Simulation summary

Formula  Space group  System  Functional  Remark  Result  lab value
rhombohedral LiTaS<sub>3</sub>  R3c, No. 161  -  PBE  -  ΔH<sub>f</sub> -0.96 eV/atom  -
rhombohedral BAlAsSb  R3m, No. 160  -  PET-OMAD-S (machine-learned potential)  -  softest optical mode frequency at q = 0 (negative if unstable) 64.04 1/cm  -
cinnabar-type HgTe  -  under biaxial strain of -0.5% in the (0001) plane  GW (G₀W₀@PBE)  -  theoretical minimum vertical band gap 1.231 eV  unstrained HgTe (zincblende, F-43m): band gap 0.0 eV (298 K, zero-gap, direct)
monoclinic CuSO<sub>3</sub>  P2<sub>1</sub>/m, No. 11  -  PBE+D3(BJ)  -  electron band mass 0.54 m_e  -
trigonal Fe<sub>8</sub>CuNi<sub>3</sub>  P-3m1, No. 164  -  PBEsol  -  D(E) averaged from about 0.4 eV below to about 0.4 eV above E<sub>F</sub> 1.143 states/eV per atom; spin polarisation near the Fermi level -29.12 %; maximum site-projected spin moment 2.429 Bohr magnetons  -
skutterudite CeFe4P12  -  -  r2SCAN  -  theoretical E<sub>g</sub> 0.60 eV  band gap 0.15 eV (optical spectroscopy)
trigonal GaAl<sub>2</sub>As<sub>3</sub>  P3m1, No. 156  under biaxial strain of +1.5% in the (0001) plane  GFN1-xTB (tight binding)  -  E<sub>strained</sub> − E<sub>unstrained</sub> 3.788 meV per atom; average in-plane stress (tensile positive) 1.749 GPa  -
trigonal ordered Mg<sub>0.5</sub>Zn<sub>0.5</sub>O  P3m1, No. 156  under biaxial strain of +2% in the (0001) plane  PBEsol  -  (0001) out-of-plane strain -2.654 %  -
monoclinic TaSbO<sub>5</sub>  Pm, No. 6  -  PBE  -  softest optical mode frequency at q = 0 (negative if unstable) 58.48 1/cm; orientationally averaged electronic relative permittivity ε<sub>r</sub>,∞ 4.739; n<sub>avg</sub> (long-wavelength limit, mean over directions) 2.177  -
SnSiGe2  P-4m2  -3% uniaxial strain along [100]  LDA  -  E<sub>strained</sub> − E<sub>unstrained</sub> 7.681 meV per atom; tension-positive uniaxial stress -3.206 GPa  -
orthorhombic MgGaB<sub>2</sub>C<sub>2</sub>  Pmm2, No. 25  -  PET-OMat-S (machine-learned potential)  without LO-TO splitting  top zone-centre optical mode 1300 1/cm  -
rhombohedral Ba<sub>10</sub>As<sub>5</sub>ClBr<sub>4</sub>  R-3m, No. 166  -  PBEsol  -  theoretical minimum vertical band gap 1.015 eV  -
cubic K<sub>2</sub>PbIF<sub>6</sub>  Fm-3m, No. 225  -  LAK  -  D(E) averaged from about 0.2 eV below to about 0.2 eV above E<sub>F</sub> 0.904 states/eV per atom  -
HfZr3C4  P-43m  -  PBE0@PBE  -  theoretical minimum vertical band gap 1.143 eV  -
rhombohedral BiSbTe<sub>3</sub>  R3m, No. 160  uniaxial strain ∥ [11-20]: -0.75%  PET-MAD-S 1.6+D3(BJ) (machine-learned potential)  -  E<sub>strained</sub> − E<sub>unstrained</sub> 0.200 meV per atom; tension-positive uniaxial stress -0.282 GPa  -
trigonal SnTiO<sub>4</sub>  P-3m1, No. 164  -  PBEsol  doubtful  average distance from each atom to its closest neighbor 1.831 Å  -